Computed values

ordered Ba<sub>0.5</sub>Sr<sub>0.5</sub>TiO<sub>3</sub> (#8), biaxial ε<sub>∥</sub> = +3%, (001) plane
functional: HSE
calculated electronic band gap: 3.90 eV
experiment: Ba0.5Sr0.5TiO3 (alloy, Pm-3m): optical gap = 3.05 eV (film, spin-coated at 5500 rpm on Si, annealed at 850 C, Tauc plot from reflectance)

CuTaS3 (Pnma), +2% biaxial strain in the (001) plane
functional: r²SCAN0
calculated electronic band gap: 2.12 eV
experiment: unstrained CuTaS3 (Pnma): band gap = 1.24 eV (photoluminescence)